Computed values

orthorhombic MoTi3N2 (Imma, #74) by GGA-PBEsol -> volume 12 Å³ per atom
orthorhombic Sc2S2Te (Immm, #71), (100) biaxial strain, ε_∥ = +4.5%, ε_⊥ = 0 by r²SCAN -> mean distance to the nearest neighbour 2.655 Å, shortest distance from S to its first shell of neighbours 2.574 Å, longest distance from S to its first shell of neighbours 2.701 Å
Sr2CuO3 (Immm), +1% uniaxial strain along [001] by PET-MAD-S 1.6 (machine-learned potential) -> volume 15 Å³ per atom [experimental value: unstrained Sr2CuO3 (Immm): volume = 14.54 Å³/atom (diffraction)]
rhombohedral ordered K0.5Rb1.5Se0.5Te0.5 (R3m, #160) by MACE-MPA-0 (machine-learned potential) -> bulk modulus 15 GPa
orthorhombic CrReB2 (Amm2, #38) by PBEsol+DMFT -> largest lasting moment of a d shell in the paramagnet 0.431 μB, largest instantaneous moment of a d shell 1.941 μB, mass enhancement of the quasiparticles 1.309
orthorhombic gallium tantalate (Cmmm, #65), +3% uniaxial deformation along [100] by r²SCAN (remark: without LO-TO splitting) -> highest zone-center phonon frequency 798 cm⁻¹
rhombohedral Al2Hf3B4 (R32, #155), +1.6% uniaxial deformation along [1-100] by PET-OMAD-S (machine-learned potential) -> volume 12 Å³ per atom
orthorhombic InAlRaTe4 (I222, #23) by r²SCAN -> volume 39 Å³ per atom